Calculated properties

Al3N2As [Cmc21, orthorhombic], +1.5% biaxial strain in the (001) plane by DFT-r2SCAN => calculated band-gap energy 2.24 eV
CdCo2AsP [I4mm, tetragonal] by MACE-MPA-0 (machine-learned potential) => frequency of the lowest Γ-point optical mode (negative values denote imaginary frequencies) 87.24 cm⁻¹
PuAl2 [P6/mmm, hexagonal] by rev-vdW-DF2 (remark: not the ground state) => net magnetic moment μ 1.69 Bohr magnetons per atom
ordered NaTa0.75Nb0.25O3 [Im-3m, cubic] by SevenNet-0 (machine-learned potential) => volume per atom 12.7 Å^3/atom
ScSbS [P4/nmm, tetragonal], +1.5% uniaxial strain along [001] by PET-OMat-S (machine-learned potential) => energy difference ΔE with respect to the unstrained lattice 1.829 meV atom⁻¹, longitudinal stress in uniaxial tension (+) or compression (−) 1.825 GPa
RuCo2CuAl4 [R-3m] by DFT-PBEsol => volume per atom 12.2 Å^3/atom
Cu3AsS2Se2 [Fmm2, orthorhombic], +1.6% biaxial strain in the (100) plane by DFT-HSE06 => N(E) within ~0.2 eV of E_F 0.021 states/eV per atom
Sn3ZrS3Se5 [Cm] by r²SCAN+D3(BJ) (remark: doubtful: the gap is so narrow that the bands may be inverted) => hole effective mass (harmonic mean over directions) 0.445 m_0
Be2Ge [Fm-3m, cubic] by DFT-r2SCAN => volume per atom 12.8 Å^3/atom
ordered Hg0.75Zn0.25Se [Amm2, orthorhombic], +1.5% biaxial strain in the (100) plane, other dimensions held by DFT-PBEsol => energy difference ΔE with respect to the unstrained lattice 4.234 meV atom⁻¹, ⟨σ_∥⟩ (tension positive) 1.739 GPa
Ru7GeSi6 [P4/mmm] by DFT-r2SCAN => N(E) within ~0.4 eV of E_F 0.154 states/eV per atom
Ni2SnSb [P-6m2], +2.25% biaxial strain in the (11-20) plane, other dimensions held by DFT-r2SCAN => calculated band-gap energy 0.00 eV
Ti4O5 [I4/m, tetragonal], +1% biaxial strain in the (001) plane by GFN1-xTB (tight binding) => volume per atom 10.0 Å^3/atom
CrZn3 [I4/mmm, tetragonal] by HISS => volume per atom 15.2 Å^3/atom
La4PTe2O [P2/m, monoclinic] by DFT-PBEsol => elastic Debye temperature θ_D 271.4 K
MnZn3Te4 [R3m, rhombohedral], spins parallel by DFT-r2SCAN => volume per atom 29.1 Å^3/atom
SnTe3 [P4/nmm, tetragonal] by DFT-PBEsol => E_form -0.12 eV/atom
L10 MnPt by DFT-r2SCAN => E_form -0.74 eV/atom
Al6PAs5 [R3, rhombohedral] by DFT-HSE06 => volume per atom 22.4 Å^3/atom
Nb6FeAl2 [P-62m, hexagonal] by PET-OMat-S (machine-learned potential) (remark: without LO-TO splitting) => highest optical phonon frequency at Γ 356 cm⁻¹
UV2 [Fd-3m, cubic], +4.5% uniaxial strain along [001], other dimensions held by DFT-r2SCAN => N(E) within ~0.2 eV of E_F 1.916 states/eV per atom, energy difference ΔE with respect to the unstrained lattice 22.27 meV atom⁻¹, longitudinal stress in uniaxial tension (+) or compression (−) 9.378 GPa
KBe4As3 [P4/mmm, tetragonal] by DFT-PBEsol => compression modulus 48 GPa
Ti2GaN [R-3m, rhombohedral] by DFT-r2SCAN => volume per atom 12.9 Å^3/atom
HfPd2Se6 [C2/m, monoclinic], on the lattice of PtPd2Se6 by rVV10 => N(E) within ~0.2 eV of E_F 0.411 states/eV per atom
Pb2FeBiO6 [Fm-3m] by DFT (LDA) => N(E) within ~0.2 eV of E_F 0.341 states/eV per atom, spin polarisation in the vicinity of the Fermi level -34.71 %, largest local magnetic moment (spin contribution) 3.215 μB
LuHfIn [P4/nmm, tetragonal] by DFT-r2SCAN => density 10.36 g/cc, average nearest-neighbor distance 3.070 Å, cell parameter a 4.339 Å, cell length c 7.976 Å, mean Lu-site bond distance (CN = 9) 3.264 Å
Li2CN2 [I4/mmm, tetragonal], +1% biaxial strain in the (001) plane by PET-OMat-S (machine-learned potential) => volume per atom 12.1 Å^3/atom [measured: unstrained Li2CN2 (I4/mmm): volume = 11.78 Å³/atom (diffraction)]
Zr2TlN MAX phase by DFT-PBEsol => calculated band-gap energy 0.00 eV
FeCo3Ni3 [Cm, monoclinic] by EAM (force field) => polycrystalline shear modulus in the Voigt-Reuss-Hill approximation 66.79 GPa, modulus of elasticity (Hill average) 177.2 GPa, polycrystalline Poisson's ratio ν (Hill average) 0.326, polycrystalline longitudinal elastic wave velocity v_l 5.442 km/s, transverse wave speed c_T in a polycrystalline solid 2.763 km/s, elastic Debye temperature θ_D 413.5 K
ordered Mg0.25Hg0.75Se [Pc, monoclinic], +1% uniaxial strain along [001] by DFT-HSE06 => calculated band-gap energy 0.59 eV
Mn4NiC2As [P-6m2, hexagonal], +1.6% biaxial strain in the (11-20) plane, other dimensions held by HISS => net magnetic moment μ 1.62 Bohr magnetons per atom
FeAg9Zn2 [P4/mmm, tetragonal], on the lattice of FePd9Zn2 by DFT-PBEsol => N(E) within ~0.4 eV of E_F 0.545 states/eV per atom, spin polarisation in the vicinity of the Fermi level -44.80 %, largest local magnetic moment (spin contribution) 2.815 μB